How well do first-principles methods describe LaNiZn (P-62m)?

Lattice constant c
- expt.: 3.938 Å (single crystal, single-crystal diffraction)
- calculated, PBEsol: 3.897 Å
- calculated, PBE: 3.942 Å
- calculated, r2SCAN: 3.906 Å

Lattice constant a
- expt.: 7.285 Å (single crystal, single-crystal diffraction)
- calculated, PBEsol: 7.107 Å
- calculated, r2SCAN: 7.24 Å
- calculated, PBE: 7.285 Å